With DFT (PBEsol), we obtain for willemite-II Si$_3$N$_4$ (under an applied pressure of 16 GPa) a volume per atom of 9.1 A^3/atom. When Si3N4 (P63/m) at ambient pressure is measured, the volume is 10.39 Å³/atom (200 K, diffraction). With EAM (force field), we obtain for Ti$_3$Ni$_5$ (space group Im$\bar{3}$m) a volume per atom of 13.5 A^3/atom. Calculations on Mo6AgS8 (space group R-3) (+0.75% uniaxial strain along [1-100]) with DFT (PBE) yield a volume per atom of 18.5 A^3/atom. Calculations on Mg$_6$SeTe$_5$ (space group Cmmm) with PBEsol+D3(BJ) yield a volume per atom of 23.7 A^3/atom. Calculations on NaBiS$_2$ (space group P$\bar{6}$m2) with PET-OMAD-S (machine-learned potential) yield a volume per atom of 29.0 A^3/atom. Calculations on Ca2Ge (space group Fm-3m) with PET-OMat-S (machine-learned potential) yield a volume per atom of 31.2 A^3/atom. As measured, Ca2Ge (P63mc) has a volume of 31.39 Å³/atom (diffraction). With DFT-LDA, we obtain for InAlO$_3$ (space group R32) (-3.6% (10$\bar{1}$0) biaxial strain) a volume per atom of 10.0 A^3/atom. Calculations on Cu$_3$AsS$_4$ (space group Pmn2$_1$) (+1.6% (001) biaxial strain) with PET-MAD-S 1.6 (machine-learned potential) yield a volume per atom of 18.6 A^3/atom. Measurements on unstrained Cu3AsS4 (Pmn21) find a volume of 18.37 Å³/atom (diffraction). With LAK, we obtain for ordered Hf$_{0.25}$Zr$_{0.75}$Si$_{0.5}$Ge$_{0.5}$ (space group Pm) a volume per atom of 18.5 A^3/atom. Calculations on KNbO3 (space group Amm2) with DFT (PBE) yield a volume per atom of 13.4 A^3/atom. Measurements on it find a volume of 12.94 Å³/atom (diffraction). With PET-MAD-S 1.6 (machine-learned potential), we obtain for HfSiGe2 (space group P3m1) a volume per atom of 24.6 A^3/atom. Calculations on Cd2ZnS3 (space group P3m1) with DFT (PBE) yield a volume per atom of 24.1 A^3/atom. With PET-OMAD-S (machine-learned potential), we obtain for LiPb$_2$C$_4$ (space group Amm2) a volume per atom of 19.3 A^3/atom. Calculations on Tl (space group P6$_3$/mmc) with CHGNet 0.3.0 (machine-learned potential) yield a volume per atom of 31.5 A^3/atom. When it is measured, the volume is 28.57 Å³/atom (297 K, diffraction). With MACE-MPA-0 (machine-learned potential), we obtain for HfMoO$_4$ (space group Pc) a volume per atom of 11.6 A^3/atom. With DFT-LDA, we obtain for NaLiSe (space group F$\bar{4}$3m) (-0.75% (001) biaxial strain) a volume per atom of 20.8 A^3/atom. Calculations on ReVS4 (space group P-3m1) with PBE+D3(BJ) yield a volume per atom of 16.4 A^3/atom. Calculations on Ba$_3$Y$_2$S$_6$ (space group I4/mmm) with DFT (PBEsol) yield a volume per atom of 29.5 A^3/atom. With GFN1-xTB (tight binding), we obtain for Ti$_4$VCN$_4$ (space group R3m) (uniaxial [0001] strain of -1%) a volume per atom of 8.7 A^3/atom. With MACE-MPA-0+D3(BJ) (machine-learned potential), we obtain for InGaAl2S6 (space group R3) a volume per atom of 18.4 A^3/atom. Calculations on NaPb$_3$ (space group P4/mmm) (-2.25% (110) biaxial strain) with DFT-LDA yield a volume per atom of 26.3 A^3/atom. Measurements on unstrained NaPb3 (Pm-3m) find a volume of 28.93 Å³/atom (diffraction). With GFN1-xTB (tight binding), we obtain for SnSi$_5$Ge$_6$ (space group Pm) a volume per atom of 23.8 A^3/atom. Calculations on alpha-Zr (space group P63/mmc) (at 4 GPa) with DFT (PBEsol) yield a volume per atom of 21.6 A^3/atom. Measurements on Zr (P63/mmc) at ambient pressure find a volume of 23.28 Å³/atom (diffraction). With DFT (PBEsol), we obtain for Ga3V3N8 (space group P-6) a volume per atom of 12.8 A^3/atom. With BLYP, we obtain for Ti4CN3 (space group Pm-3m) (at 2.5 GPa) a volume per atom of 10.0 A^3/atom. With DFT (PBE), we obtain for NbSiAs (space group P4/nmm) a volume per atom of 16.3 A^3/atom. Experiment gives it a volume of 16.04 Å³/atom (diffraction). Calculations on ErCoMnSi2 (space group I-4m2) with SevenNet-0 (machine-learned potential) (remark: not the ground state) yield a volume per atom of 15.0 A^3/atom. With PET-MAD-S 1.6 (machine-learned potential), we obtain for ordered In$_{0.5}$Sc$_{0.5}$N (space group P3m1) a volume per atom of 15.0 A^3/atom. Calculations on RuNiAl$_2$ (space group Cmmm) (uniaxial [100] strain of +1%) with PET-MAD-S 1.6 (machine-learned potential) yield a volume per atom of 12.6 A^3/atom. Calculations on Li$_2$O (space group Pn$\bar{3}$m) with DFT (PBEsol) yield a volume per atom of 11.8 A^3/atom. When Li2O (Fm-3m) is measured, the volume is 8.19 Å³/atom (diffraction). Calculations on wurtzite InN with TPSS yield a volume per atom of 16.0 A^3/atom. In the lab, it shows a volume of 15.39 Å³/atom (diffraction). With r2SCAN meta-GGA, we obtain for ordered In$_{0.4}$Ga$_{0.2}$Al$_{0.4}$P (space group R3m) a volume per atom of 22.5 A^3/atom.